DFT results

| formula | space group | system | theory | remark | result | experiment |
|---|---|---|---|---|---|---|
| Pb3Zn2Te5 | R-3m | - | r2SCAN | - | density of electronic states g(E) within roughly 0.2 eV on either side of the Fermi level 0.075 states/eV per atom | - |
| anhydrous magnesium chloride | - | atomically thin sheet, -0.5% biaxial strain in its plane | GW (G0W0@r2SCAN) | doubtful | calculated electronic band gap 10.07 eV | - |
| cubic Co₇Cu | Fm3̄m | on the lattice of Pd7Cu | SevenNet-0 (machine-learned potential) | - | Voigt–Reuss–Hill shear modulus 26.93 GPa; Hill-averaged Young's modulus 63.60 GPa; C11 57.32 GPa; C12 21.18 GPa; C44 35.19 GPa; Voigt-Reuss-Hill Poisson ratio ν_VRH 0.181 | - |
| orthorhombic Pb₅Sn₂Se₇ | Immm | Immm order with 48% unlike pairs | GFN1-xTB (tight binding) | - | E_rel (reference: Immm ordering, 43% unlike pairs) -1.918 meV/atom | - |
| trigonal Ba₃Mn₂FeO₉ | P3m1 | +1.5% biaxial strain in the (0001) plane, other dimensions held | r2SCAN | - | magnetic moment per atom 0.27 μB per atom | - |
| hexagonal Nb₄CdC₂As | P6̄m2 | - | r2SCAN | - | ρ 7.984 g/cm3; mean distance to the closest neighbouring atom 2.361 Å; unit-cell edge length a 3.265 Å; length of lattice vector c 13.13 Å; Cd-site bond length averaged over the 6 nearest neighbours 3.075 Å | - |
| trigonal Ta₂Pt₂Se₅Te₃ | P3m1 | - | r2SCAN+rVV10 | - | lowest zone-center optical phonon frequency (negative if imaginary) 14.26 cm-1 | - |
| triclinic Nb₂MoWS₆Se₂ | P1 | -2% biaxial strain in the (001) plane | rev-vdW-DF2 | - | density of electronic states g(E) within roughly 0.4 eV on either side of the Fermi level 0.509 states/eV per atom; elastic strain energy 7.156 meV/atom; mean in-plane normal stress in the tension-positive convention -2.927 GPa | - |
| Nb | Im-3m | +1.6% biaxial strain in the (110) plane | r2SCAN | - | volume 18.1 A^3/atom | unstrained Nb (Im-3m): volume = 17.98 Å³/atom (diffraction) |
| YLuC3N6 | R3 | - | PBEsol | - | calculated electronic band gap 3.58 eV | - |
| tetragonal gadolinium orthovanadate | I4₁/amd | -0.75% biaxial strain in the (100) plane | PBEsol | - | length of lattice vector c 6.252 Å; ρ 5.613 g/cm3; mean distance to the closest neighbouring atom 1.808 Å; smallest first-neighbour distance of gadolinium 2.306 Å; distance from Gd to its farthest first-shell neighbor 2.436 Å; strain along the (100) plane normal 0.420 % | unstrained GdVO4 (zircon type, I41/amd): a = 7.211, c = 6.35 Å (X-ray diffraction); unstrained GdVO4 (zircon, I41/amd): density = 5.48 g/cm³ (single crystal) |
| monoclinic CdSbS₂Cl | C2/m | - | HSE06 | - | formation enthalpy -0.66 eV atom⁻¹ | - |